DFT results

[PET-OMAD-S (machine-learned potential)] In3AsSb2 (space group Imm2), biaxial ε∥ = +0.75%, (001) plane: strain energy per atom = 0.650 meV/atom, mean in-plane stress σ∥ (positive = tensile) = 0.429 GPa
[rev-vdW-DF2] ZnCd2F6 (space group Immm): longest center-to-vertex distance in the F coordination polyhedron = 2.845 Å
[PET-OMAD-S (machine-learned potential)] InScN2 (space group P4/mmm): elastic stiffness constant C44 = 118.1 GPa
[PBEsol] SnCdPSb (space group R3m), at p = 6 GPa: calculated band gap = 0.00 eV
[PET-OMat-S (machine-learned potential)] Li6CoSb2 (space group P-62m) (remark: without LO-TO splitting): maximum zone-center phonon frequency (no LO-TO splitting) = 378 cm⁻¹
[HSE06] SnZrTe4, 2D slab (remark: doubtful: this k-mesh is coarse for a metal): work function = 5.50 eV
[PBE] In2Sc3N5 (space group R-3m), biaxial ε∥ = -1.5%, (0001) plane: strain energy per atom = 7.512 meV/atom, mean in-plane stress σ∥ (positive = tensile) = -6.784 GPa
[PBE+U] Zn4MnS5 (space group P63mc): net magnetic moment μ = 0.50 μB per atom
[r²SCAN] Ta2MoHg (space group Fm-3m), at 12 GPa (remark: without LO-TO splitting): maximum zone-center phonon frequency (no LO-TO splitting) = 215 cm⁻¹
[PBEsol] Sn3Zn2O5 (space group R-3m): ρ = 7.171 g/cm³, average nearest-neighbor distance = 2.303 Å, lattice constant a = 3.248 Å, unit-cell parameter c = 43.12 Å, average distance from the Sn site to its 6 nearest neighbors = 2.500 Å
[PBE] Al3As2Sb (space group Imm2): calculated minimum direct band gap = 1.235 eV
[mBJ] MnI2 (space group C2/m), +1.2% uniaxial strain along [010]: net magnetic moment μ = 0.00 μB per atom
[mBJ] Ca2SrTi3O9 (space group Amm2): me* = 0.90 m_0
[MEAM (force field)] Ni3Co3FeMn (space group R-3m), (0001)-plane biaxial strain: +1.6%, cell clamped out of plane: strain energy per atom = 8.008 meV/atom, mean in-plane stress σ∥ (positive = tensile) = 6.837 GPa
[PBEsol] pyrochlore lutetium hafnate: polycrystalline Poisson's ratio ν (Hill average) = 0.268, longitudinal sound speed in the polycrystalline material = 5.680 km s⁻¹, transverse elastic wave velocity in the polycrystal = 3.199 km s⁻¹, ΘD (elastic) = 459.7 K
[PBEsol] Ca3P2As4I4 (space group P3m1): average DOS within approximately ±0.4 eV of the Fermi level = 0.607 states/eV per atom
[LDA] rock-salt ZrN (space group Fm-3m): average DOS within approximately ±0.2 eV of the Fermi level = 0.317 states/eV per atom, average Fermi velocity = 10.64 10⁵ m/s
[MACE-MPA-0 (machine-learned potential)] CuPt-ordered InGaAs2: atomic volume = 26.8 Å³/atom
[PET-MAD-S 1.6 (machine-learned potential)] Sn7Si (space group P-43m): incompressibility = 42 GPa
[PBE] gallium bismuthide (GaBi) (space group P63/mmc): atomic volume = 27.0 Å³/atom
[PBEsol] FeNi3 (space group Fm-3m) (remark: doubtful): average DOS within approximately ±0.2 eV of the Fermi level = 0.945 states/eV per atom, spin polarisation of the electronic states near the Fermi level = -48.25 %
[PBEsol] HgPbTe2 (space group R-3m): atomic volume = 30.1 Å³/atom
[LDA (VWN)] gallium nitride (GaN) (space group P63/mmc), using the AlN cell parameters: calculated minimum direct band gap = 2.063 eV [experiment: unstrained GaN (P63mc): band gap 3.39 eV (300 K)]
[WC] rhombohedral antimony (space group R-3m), biaxial ε∥ = +2.25%, (0001) plane (remark: without LO-TO splitting): maximum zone-center phonon frequency (no LO-TO splitting) = 128 cm⁻¹ [experiment: unstrained Sb (A7 (Sb-I), R-3m): highest zone-centre phonon 149.8 cm⁻¹ (300 K, Raman spectroscopy)]
[PBEsol+D3(BJ)] Be3HgS2Se2 (space group Pmm2): hole effective mass (harmonic mean over directions) = 0.628 m_0
[PBE+D3(BJ)] TiSn2S6 (space group P-3m1): lattice constant a = 3.578 Å, unit-cell parameter c = 17.17 Å, ρ = 4.167 g/cm³, average nearest-neighbor distance = 2.526 Å, min. Sn–1NN distance = 2.558 Å, longest center-to-vertex distance in the Sn coordination polyhedron = 2.558 Å
[PBEsol] SnIn4Ag2 (space group I4mm): lattice constant a = 3.209 Å, unit-cell parameter c = 30.95 Å, ρ = 8.271 g/cm³, average nearest-neighbor distance = 3.027 Å, min. Ag–1NN distance = 2.836 Å, longest center-to-vertex distance in the Ag coordination polyhedron = 3.577 Å
[HSE06@PBE] lead selenide (PbSe) (space group Cmcm), at p = 1 GPa (remark: doubtful: the k-points may have missed a band edge, or a crossing of bands): calculated minimum direct band gap = 1.086 eV [experiment: PbSe (rocksalt, Fm-3m) at ambient pressure: smallest direct gap 0.29 eV (300 K)]
[LDA] silicon disulfide (SiS2) (space group P6222): atomic volume = 25.4 Å³/atom [experiment: SiS2 (I-42d): volume 21.34 Å³/atom (diffraction)]
[PBE] CaKCO3F (space group P-6m2), using the KSrCO3F cell parameters: static dielectric constant κ = 15.7
[SevenNet-0 (machine-learned potential)] Ba2TiTaO6 (space group P4/mmm): atomic volume = 13.7 Å³/atom
[revPBE] tungsten disulfide (WS2), 2D slab, in-plane strain: +2%, biaxial: calculated minimum direct band gap = 1.528 eV